Simulation summary

According to r²SCAN+U, Mn(AsF6)2 (manganese(II) hexafluoroarsenate) (I-42d, no. 122) has a formation energy of -2.44 eV atom⁻¹.
According to r²SCAN+U with independent particles and HSE06's gap, where absorption reaches 1 per μm, F6 Li2 Mo1 Na1 (R3, no. 146) (gap: HSE06, wavelength: 589, thickness: 500) (remark: by direct transitions alone, 0.87 eV above the indirect gap) has an optical absorption edge taken at α = 1 μm⁻¹ of 5.46 eV.
At the r2SCAN level, Co4 Ge2 Ta1 Ti1 (P4/mmm, no. 123) shows a max. atomic moment of 1.32 μB, a saturation magnetic polarisation Js of 0.58 T, a spin polarization ratio at the Fermi energy (absolute value) of 100 % and a ferromagnetic stabilization energy relative to the lowest competing magnetic order of 137 meV per magnetic atom.
At the PBE level, Li3 Sb2 Y1 (P-3m1, no. 164) shows a V/N of 21.3 Å^3/atom.
At the r2SCAN level, Cl1 Eu1 P1 Yb1 (R-3m, no. 166) shows a density ρ of 6.45 g/cm3, an E_hull (compound itself excluded from the hull) of 15 meV/atom, an atomization energy per atom of 4.14 eV atom⁻¹ and a N(EF) of 0.57 per eV per atom.
According to PBEsol, Fe2 Pr1 Si2 (I4/mmm, no. 139) (compare: elements) (remark: 4f levels left out) has a GGA-PBEsol atomic volume of 15.43 Å^3/atom and a PBEsol formation enthalpy ΔHf at 0 K of -0.660 eV atom⁻¹. Experiment gives Fe2 Pr1 Si2 (I4/mmm) a volume of 16.21 Å³/atom (diffraction).
According to r2SCAN, NaV2Se4 (P21/m) has a formation energy of -1.03 eV atom⁻¹.
At the r²SCAN+rVV10 level, Br1 I1 Sc1 (P63mc, no. 186) shows a density ρ of 4.74 g/cm3, an E_hull (compound itself excluded from the hull) of 22 meV/atom and an atomization energy per atom of 3.90 eV atom⁻¹.